DFT results

| Crystal | Space group | System | Method | Remark | Result | experimental value |
|---|---|---|---|---|---|---|
| ordered BeTe₀.₅S₀.₅ | No. 122 | - | a thermal average over PBEsol's bands (fitted to HSE06's, with spin-orbit coupling) | - | hole conductivity effective mass (HSE06 bands) 0.767 m₀ | - |
| HgIn₂Ga₂As₄S | No. 160 | - | r²SCAN+rVV10 | - | net spin moment 0.00 μB per atom | - |
| HfSnO₄ | No. 13 | - | r²SCAN+rVV10 | - | enthalpy of formation -2.88 eV/atom | - |
| Sc2MoO6 | P42/mnm | - | r2SCAN | - | maximum over directions of the r2SCAN lattice thermal conductivity (LTC) at 300 K 7.22 W/(m·K) | - |
| Pd₅ZnS | No. 123 | - | r2SCAN | - | rms group velocity of electrons at the Fermi energy 3.83 10⁵ m/s; intraband plasma frequency for a-axis polarisation 2.64 eV; plasma frequency along the b axis 2.64 eV; c-axis plasma frequency 3.27 eV | - |
| Sc4ZrO | C2/c | - | r2SCAN | - | mass per unit volume 3.99 g cm⁻³; energy relative to competing phases 25 meV atom⁻¹; cohesive energy (E_coh) 5.16 eV/atom; DOS(E_F) 0.92 per eV per atom | - |
| Pt₃Si₂ | No. 63 | - | r2SCAN | - | mass per unit volume 14.21 g cm⁻³; energy relative to competing phases 71 meV atom⁻¹; cohesive energy (E_coh) 5.94 eV/atom; DOS(E_F) 0.30 per eV per atom | - |
| CsHoTe2 | P63/mmc | - | HSE06 | 4f levels left out | theoretical band-gap energy 1.94 eV | - |
| YAlN₂ | No. 26 | - | HSE06 | - | κ_ph(300 K) along a from HSE06 Boltzmann transport calculations 30.91 W/(m·K); lattice thermal conductivity along the b axis at 300 K from the Boltzmann transport equation with HSE06 12.16 W/(m·K); component of the lattice thermal conductivity tensor along c at 300 K (DFT-HSE06, BTE) 22.06 W/(m·K); κ-weighted median phonon MFP (HSE06, BTE, 300 K) 72.6 nm; average lattice thermal conductivity without isotope scattering at 300 K from the Boltzmann transport equation using HSE06 21.72 W/(m·K); proportion of heat-carrying phonon scattering due to 4-phonon interactions at 300 K (Peierls-Boltzmann equation, HSE06 hybrid functional) 4.8 % | - |
| γ-Cu₂V₂O₇ | - | - | r²SCAN+U | - | net spin moment 0.00 μB per atom | - |
| Li3Ni4Cu | Pmna | - | r2SCAN | - | bulk modulus 112 GPa | - |
| Mg₆Ge₂Si | No. 71 | - | Boltzmann equation in the hybrid HSE06 | - | proportion of lattice thermal conductivity due to interband phonon tunnelling at 300 K (Boltzmann transport, HSE06) 4.89 %; lattice thermal conductivity anisotropy ratio κ_max/κ_min at 300 K (BTE, HSE06) 1.19; lowest principal lattice thermal conductivity κ_lat at T = 300 K with the HSE06 hybrid functional 5.67 W/(m·K); mean relative phonon linewidth at 300 K (BTE, HSE06) 1.31 %; average lattice thermal conductivity at 300 K from the Boltzmann transport equation (HSE06) 6.28 W/(m·K) | - |
| Zn(N₃)₂ | No. 5 | (110)-oriented surface | r2SCAN | may be polar | specific surface energy 0.38 J m⁻² | - |
| ordered CdSe₀.₈S₀.₂ | No. 156 | - | a fit to the RPA's screening (on r²SCAN's bands) | - | range-separation parameter 1.17 Å⁻¹ | - |
| Sr₃La₄O₉ | No. 9 | - | r2SCAN | - | κ_L along the highest-κ direction at 300 K (r2SCAN, BTE) 2.45 W/(m·K) | - |
| Ta3P | P42/n | - | r2SCAN | - | volume 16.2 Å^3/atom | volume = 16.15 Å³/atom (diffraction) |
| NaYSe2 | R-3m | - | DD-r²SCANH with spin-orbit coupling | - | DD-r2SCANH minimum direct gap minus fundamental gap 1.08 eV | - |
| SnV₄O₁₂ | No. 2 | - | HSE06 | - | theoretical minimum direct energy gap 3.63 eV | - |
| Ni₇Pt | No. 225 | (331)-oriented surface | r2SCAN | - | specific surface energy 2.29 J m⁻² | - |
| Ti4Ni3 | R-3 | - | r2SCAN | - | mass per unit volume 6.31 g cm⁻³; energy relative to competing phases 82 meV atom⁻¹; cohesive energy (E_coh) 4.94 eV/atom; DOS(E_F) 0.79 per eV per atom | - |
| defect chalcopyrite CdAl2Te4 | I-4 | - | at 0 K, r²SCAN+rVV10 | - | largest component of the clamped Pockels tensor 4.48 pm/V; largest n³r at constant strain 86.0 pm/V; maximum clamped electro-optic figure of merit n³r/ε (ε along the field) 8.95 pm/V | - |
| AgInSnS4 | Imma | - | r²SCAN+rVV10 | - | enthalpy of formation -0.57 eV/atom | - |
| Cs₂LiTmCl₆ | No. 225 | - | HSE06 | 4f levels left out | theoretical band-gap energy 6.63 eV | - |
| Lu₄In₂O₉ | No. 165 | gap: G0W0 | the Bethe-Salpeter equation (on r²SCAN's bands, from G0W0's gap) | - | theoretical E_opt (lowest bright exciton, QP gap from G0W0) 4.99 eV | - |